Calculated properties

According to PBEsol, wurtzite CdO (P6₃mc, hexagonal) ((112̄0)-plane biaxial strain: -1%) has an atomic volume of 16 Å³/atom. Experimentally, unstrained CdO (Fm-3m) has a volume of 12.95 Å³/atom (diffraction).
According to rVV10, WMo3Te8 (Imm2) has a maximum first-shell W–neighbour separation r_max of 2.768 angstrom.